Simulation summary

Within TM, orthorhombic Ag₃Sn (-1.5% axial strain in the [010] direction) is found to have a V/N of 18.1 Å3/atom. As measured, unstrained Ag3Sn (Pmmn) has a volume of 18.49 Å³/atom (diffraction).